Calculated properties

Compound  Symmetry  System  Functional  Remark  Result  expt.
tetragonal Tl4WO5  I4  -  r2SCAN meta-GGA  -  me* 0.36 m₀  -
wolframite-type nickel molybdate  -  uud state  PBEsol+SOC  -  maximum local spin moment 1.402 Bohr magnetons; largest orbital moment magnitude on any atom 0.132 Bohr magnetons; ΔE with respect to the FM-start solution -41.68 meV per Ni atom  NiMoO4 (C2/m): ordered moment 1.45 μB (for Ni, 1.5 K, neutron powder diffraction)
A15 Mo3Pt  Pm-3n  +2% biaxial strain in the (001) plane, other dimensions held  MS1  -  DOS within ~0.2 eV of EF 1.077 states/eV per atom; E_strain 24.30 meV/atom; average of the two in-plane principal stresses (tension taken as positive) 12.38 GPa  -
rhombohedral Hf3Zr3N2  R32  -  LAK  -  DOS within ~0.2 eV of EF 0.655 states/eV per atom  -
orthorhombic cadmium silicon arsenide  Amm2  -  DFT (PBEsol)  -  DOS within ~0.4 eV of EF 0.264 states/eV per atom  -
ScHfN  P-6m2  at 5 GPa  r2SCAN meta-GGA  -  ΔV/V0 -3.354 %  -
hexagonal Zr2AlO  P63/mmc  -  DFT-LDA  -  DOS within ~0.2 eV of EF 0.662 states/eV per atom  -
Sb2O3  P63mc  at 12 GPa  HSE06 hybrid DFT  -  E_onset (α = 10 μm⁻¹) 2.869 eV; reflectance R at λ = 589 nm 26.51 %; n(589 nm) 3.113; 589 nm extinction coefficient 0.164; n(193 nm) 2.588; 193 nm extinction coefficient 1.800  Sb2O3 (valentinite) at ambient pressure: refractive index 2.35 (biaxial crystal)
cubic MgNbRuAl  F-43m  -  vdW-DF  -  polycrystalline Poisson's ratio ν (Hill average) 0.317; polycrystalline longitudinal sound velocity 5.967 km s⁻¹; polycrystalline transverse sound velocity 3.091 km s⁻¹; Debye temperature from elastic wave velocities 406.8 K  -
Na2PtS2  Immm  -0.8% uniaxial strain along [010]  HSE06 hybrid DFT  -  lattice parameter along the a axis 3.524 angstrom; b lattice parameter 6.657 angstrom; unit-cell parameter c 8.496 angstrom; calculated density 5.085 g cm⁻³; avg. NN distance rNN 2.603 angstrom; shortest Pt nearest-neighbour distance 2.347 angstrom  -
tetragonal PbGe3  I-42d  -  r2SCAN meta-GGA  -  ΔEf 0.14 eV atom⁻¹  -
triclinic lithium tin trichloride  P1  -  MACE-MPA-0 (machine-learned potential)  -  ΔEf -1.44 eV atom⁻¹  -
LiNiO6I  P312  -  DFT (PBEsol)  -  lowest optical phonon frequency at Γ (imaginary shown as negative) 179.5 cm^-1  -
orthorhombic Sc4N2Te3  Pnma  +3% uniaxial deformation along [100], cell otherwise fixed  HSE06 hybrid DFT  -  calculated VBM–CBM gap 1.66 eV  -
orthorhombic TiPdGe  Pnma  biaxial ε∥ = -0.5%, (100) plane  DFT-LDA  -  atomic volume 14.7 Å³ per atom  unstrained TiPdGe (P-62m): volume 15.52 Å³/atom (293 K, diffraction)
orthorhombic SnPtS4  Pma2  -  PET-OMat-S (machine-learned potential)  -  ΔEf -0.40 eV atom⁻¹  -
cubic ZnNbF6  Fm-3m  biaxial ε∥ = -1%, (001) plane  DFT (PBEsol)  -  atomic volume 15.5 Å³ per atom  -
hexagonal Ba4Pt2AuZn  P-6m2  +2.4% (11-20) biaxial strain, out-of-plane dimension fixed  HSE06 hybrid DFT  -  calculated VBM–CBM gap 0.00 eV  -
AgYIn2I6  R3  -  SevenNet-l3i5 (machine-learned potential)  without LO-TO splitting  highest Γ-point phonon frequency 142 cm^-1  -
tiemannite (mercury selenide)  -  [110]–[001] shear strain: +3.6%  DFT (PBEsol)  -  E_strain 2.546 meV/atom; tangential stress 0.793 GPa  -
orthorhombic BaBi2  Cmcm  -  MACE-MPA-0 (machine-learned potential)  -  atomic volume 38.2 Å³ per atom  -
AuCu I  -  -  TPSS  doubtful  mean magnitude of the group velocity on the Fermi surface 9.435 10⁵ m/s  -
trigonal yttrium titanium tantalate  P-31c  -  SOGGA11  -  calculated min. direct gap 3.521 eV  -
orthorhombic Ba3Ge4  Cmmm  biaxial ε∥ = -1%, (001) plane  r2SCAN meta-GGA  -  lattice parameter along the a axis 11.69 angstrom; b lattice parameter 12.16 angstrom; unit-cell parameter c 12.27 angstrom; calculated density 5.348 g cm⁻³; avg. NN distance rNN 2.913 angstrom; shortest Ba nearest-neighbour distance 3.282 angstrom  Ba3Ge4 (Cmmm): a = 11.799, b = 12.21, c = 12.097 Å (diffraction, on the paper's own axes)
orthorhombic NbAu2  Immm  -  TM  -  DOS within ~0.2 eV of EF 0.512 states/eV per atom; mean magnitude of the group velocity on the Fermi surface 4.138 10⁵ m/s  -
demicheleite-(Br) (bismuth sulfobromide)  -  biaxial ε∥ = +3.6%, (010) plane  rev-vdW-DF2  -  calculated VBM–CBM gap 1.97 eV  unstrained BiSBr (Pnma): band gap 1.95 eV (experimental value quoted from Springer Materials)
trigonal ZrSnSe2Te2  P-3m1  -  OFR2  doubtful: it includes the strain energy of another functional's geometry  ΔEf -0.72 eV atom⁻¹  -
tetragonal PdCu2Al  P4/mmm  -  r2SCAN meta-GGA  -  atomic volume 12.9 Å³ per atom  -
tetragonal AgAlGeO4  I-4  -  DD-PBE0  -  calculated min. direct gap 3.419 eV  -
monoclinic magnesium phosphide  C2/m  -2.4% (001) biaxial strain, out-of-plane dimension fixed  r2SCAN meta-GGA  -  E_strain 11.85 meV/atom; average of the two in-plane principal stresses (tension taken as positive) -4.158 GPa  -
rhombohedral CsClF6  R-3m  -  AM05  -  G_VRH 5.96 GPa; aggregate Young's modulus Y (VRH) 15.81 GPa; elastic stiffness constant C11 23.96 GPa; elastic stiffness constant C12 11.20 GPa; elastic stiffness constant C13 10.20 GPa  -
monoclinic Cd3SeTe2  C2/c  -  DFT (PBEsol)  -  ΔEf -0.32 eV atom⁻¹  -